Within PBE, Ge3Si3N8 (space group C2) (+1.5% biaxial strain in the (010) plane) is found to have a maximum distance from N to its first-shell neighbors of 1.901 angstrom and an out-of-plane strain normal to (010) of -1.578 %. Fe3Pt2Ni5 (space group C2/m) (+3% biaxial strain in the (001) plane) was studied in LDA, where its theoretical band gap Eg equals 0.00 eV. Sn2NiCo (space group No. 25) was studied in LDA (remark: doubtful: it includes the strain energy of another functional's geometry), where its formation enthalpy equals 0.13 eV atom⁻¹. Sn2Ag3Ni3 (space group No. 6) (+3.6% (001) biaxial strain) was studied in PBE, where its V/N equals 16.9 Å³ per atom. Within WC, willemite-II Si3N4 (remark: doubtful: it includes the strain energy of another functional's geometry) is found to have an energy relative to the P63/m phase of 84.24 meV atom⁻¹. SnZrS4 (space group No. 10) (uniaxial [001] strain of -1%) was studied in PBE+D3(BJ) (remark: without LO-TO splitting), where its highest optical phonon frequency at Γ equals 332 1/cm. Al4Ag3 (space group No. 38) was studied in PBEsol, where its V/N equals 16.6 Å³ per atom. AlB2-type VB2 (space group No. 191) was studied in BLYP (remark: without LO-TO splitting), where its highest optical phonon frequency at Γ equals 866 1/cm. Within SevenNet-0 (machine-learned potential), ordered KSn0.5Ge0.5O2 (space group No. 5) (remark: without LO-TO splitting) is found to have a highest optical phonon frequency at Γ of 653 1/cm. Within Stillinger-Weber (force field), ordered ZnS0.2Se0.4Te0.4 (space group No. 160) is found to have a lowest zone-center optical phonon frequency (negative if imaginary) of 42.32 1/cm. zincblende NbN (space group No. 216) was studied in revPBE (remark: doubtful: it includes the strain energy of another functional's geometry), where its formation enthalpy equals -0.62 eV atom⁻¹. In experiments on NbN (phase not stated), the formation enthalpy is -237.7 kJ/mol, or -1.232 eV/atom (298 K). Within PBE+D3(BJ), SnZnF6 (space group No. 6) (+1% (100) biaxial strain) is found to have a V/N of 13.5 Å³ per atom. Experimentally, unstrained SnZnF6 (R-3) has a volume of 13.55 Å³/atom (diffraction). Within GW (G₀W₀@PBE), wurtzite GaP is found to have a theoretical smallest direct gap of 2.017 eV. Experimentally, GaP (wurtzite, P63mc) has a band gap of 2.13 eV (nanostructure, 4 K). ordered Mg0.25Zn0.75Se0.25Te0.75 (space group No. 156) (at 3 GPa) was studied in PET-OMat-S (machine-learned potential), where its V/N equals 27.4 Å³ per atom. A sheet of CrTe2 (uniaxial ε = -1.6% along the shortest lattice translation) was studied in LDA, where its electronic DOS in a window of about ±0.2 eV centered on the Fermi energy equals 0.627 states/eV per atom, its spin polarisation in the vicinity of the Fermi level equals 71.35 %, its largest on-site spin moment equals 2.947 μ_B, its energy difference ΔE with respect to the unstrained lattice equals 1.281 meV atom⁻¹ and its in-plane uniaxial stress (+ tensile, − compressive) equals -0.646 N/m. GaSr2SbO6 (space group No. 225) (-1% (110) biaxial strain) was studied in RPBE (remark: doubtful: the gap is so narrow that the bands may be inverted), where its effective mass of electrons equals 0.13 m_e. Pt4S3Se3Te2 (space group Pm) (+4.5% uniaxial strain along [100]) was studied in LDA, where its electronic DOS in a window of about ±0.4 eV centered on the Fermi energy equals 0.265 states/eV per atom. ordered W0.75Mo0.25B2 (space group No. 156) (uniaxial [0001] strain of -0.8%) was studied in PBE, where its electronic DOS in a window of about ±0.4 eV centered on the Fermi energy equals 0.277 states/eV per atom, its energy difference ΔE with respect to the unstrained lattice equals 1.212 meV atom⁻¹ and its longitudinal stress in uniaxial tension (+) or compression (−) equals -5.090 GPa. TaNb3P4 (space group C2) was studied in WC, where its V/N equals 15.7 Å³ per atom. realgar (AsS) (space group No. 14) was studied in HSE06@PBE, where its theoretical band gap Eg equals 2.21 eV. Experimentally, it has a band gap of 2.4 eV (single crystal, photoconductivity threshold). Within rev-vdW-DF2, CuAlSe2 (space group Amm2) (+2% biaxial strain in the (001) plane) is found to have a V/N of 21.0 Å³ per atom. As measured, unstrained CuAlSe2 (I-42d) has a volume of 21.54 Å³/atom (diffraction). rutile (TiO2) (uniaxial [100] strain of -1%) was studied in GW (G₀W₀@PBEsol) (remark: doubtful: the step to a band edge, which was taken from another method's bands, may not hold here), where its theoretical band gap Eg equals 3.24 eV. In the lab, unstrained TiO2 (rutile, P42/mnm) shows a band gap of 3.02 eV (indirect). PdPt2 (space group No. 164) was studied in EAM (force field), where its V/N equals 14.9 Å³ per atom. ZnNiFeCr (space group No. 99) was studied in PW91, where its electronic DOS in a window of about ±0.2 eV centered on the Fermi energy equals 0.936 states/eV per atom, its average Fermi velocity equals 2.362 10⁵ m/s, its spin polarisation in the vicinity of the Fermi level equals -23.18 % and its largest on-site spin moment equals 3.329 μ_B. Within PBEsol, Cu3Ni (space group Pm-3m) is found to have an electronic DOS in a window of about ±0.2 eV centered on the Fermi energy of 0.520 states/eV per atom, a polycrystalline shear modulus in the Voigt-Reuss-Hill approximation of 59.91 GPa, a VRH-averaged elastic modulus E of 161.9 GPa, a C11 of 219.1 GPa, a C12 of 162.5 GPa and a C44 of 98.39 GPa. AlYIn2N4 (space group No. 156) was studied in PET-MAD-S 1.6 (machine-learned potential), where its bulk elastic modulus equals 139 GPa. Within PET-OMat-S (machine-learned potential), ordered CoAl0.5Ga0.5 (space group No. 225) (keeping the Co2MnGa lattice) is found to have a bulk elastic modulus of 192 GPa. one-dimensional long-period superstructure Cu3Pd (space group No. 123) ([001]–[100] shear strain: +3.6%) was studied in MEAM (force field), where its energy difference ΔE with respect to the unstrained lattice equals 3.932 meV atom⁻¹ and its τ equals 2.922 GPa. ordered K0.5Li0.5HO (space group No. 115) was studied in GW (G₀W₀@PBE), where its theoretical band gap Eg equals 6.01 eV. Mo2WN3 (space group No. 164) (-0.8% (0001) biaxial strain) was studied in vdW-DF-cx, where its electronic DOS in a window of about ±0.4 eV centered on the Fermi energy equals 0.460 states/eV per atom. B20 PtAl (space group P213) was studied in r²SCAN, where its V/N equals 14.5 Å³ per atom. ordered Cd0.5Zn0.5Se (space group No. 115) was studied in PBEsol, where its lattice parameter a equals 4.124 angstrom, its lattice parameter c equals 5.920 angstrom, its mass per unit volume equals 5.535 g/cc and its mean nearest-neighbour distance equals 2.500 angstrom.